Computed values

compound  space group  case  functional  remark  result  expt.
TiO2  Pnma, no. 62  F(O) (3-fold site), doped with 12.5% fluorine  RPBE  doubtful: the moment doesn't fit the electron count, so bands are partly filled on this k-mesh  calculated largest E_g near the Fermi energy 2.826 eV; calculated energy gap between occupied and unoccupied states 0.000 eV  undoped TiO2 (phase not stated): band gap 3.05 eV (above 800 K)
willemite-II Si3N4  -  In(Si), on 1 of 12 sublattice sites  rSCAN  -  calculated largest E_g near the Fermi energy 4.097 eV; calculated energy gap between occupied and unoccupied states 0.000 eV  undoped Si3N4 (amorphous): band gap 5.0 eV (stoichiometric)
LiH2N  C2  neutral N vacancy, 32-atom cell  PBE0@PBE  -  calculated largest E_g near the Fermi energy 3.449 eV; calculated energy gap between occupied and unoccupied states 1.794 eV; total magnetization of the cell 1 Bohr magnetons; maximum local spin moment 0.045 Bohr magnetons  -
Ca6HfO8  Fm-3m, no. 225  neutral V(O) (6-fold site), 30-atom supercell  PBEsol  -  calculated largest E_g near the Fermi energy 2.722 eV; calculated energy gap between occupied and unoccupied states 0.881 eV  -
Li2NbBiO6  R3  -  PBE  -  calculated largest E_g near the Fermi energy 2.051 eV; calculated energy gap between occupied and unoccupied states 1.698 eV  -
Sc2GaAlO6  R3, no. 146  -  HSEsol  -  calculated largest E_g near the Fermi energy 6.209 eV; calculated energy gap between occupied and unoccupied states 6.209 eV  -
Al3InP4  P-43m, no. 215  -  PBE+D3(BJ)  -  calculated largest E_g near the Fermi energy 1.826 eV; calculated energy gap between occupied and unoccupied states 1.826 eV  -
InGaPAs  P-4m2, no. 115  (001) biaxial strain ε_∥ = +1.5%, ordered-cell indexing  PBEsol+D3  -  calculated largest E_g near the Fermi energy 0.345 eV; calculated energy gap between occupied and unoccupied states 0.345 eV  -
Si5GeN8  Cc, no. 9  -  HSE06@PBE  -  calculated largest E_g near the Fermi energy 5.810 eV; calculated energy gap between occupied and unoccupied states 5.810 eV  -
SnSSe  I41md, no. 109  -  HSE06@PBE  -  calculated largest E_g near the Fermi energy 1.246 eV; calculated energy gap between occupied and unoccupied states 1.246 eV  SnSSe (alloy, P-3m1): band gap 1.59 eV (nanostructure, diffuse reflectance)
Hg2ZnTe3  C2  under -2% of biaxial strain in the (100) plane (on the ordered crystal's own axes)  PBEsol  -  calculated largest E_g near the Fermi energy 0.308 eV; calculated energy gap between occupied and unoccupied states 0.308 eV  -
MgCd3Zn2S6  P3m1, no. 156  Ag(Cd) (site 2 of 3), on 1 of 9 sublattice sites  LDA  -  calculated largest E_g near the Fermi energy 0.887 eV; calculated energy gap between occupied and unoccupied states 0.000 eV  -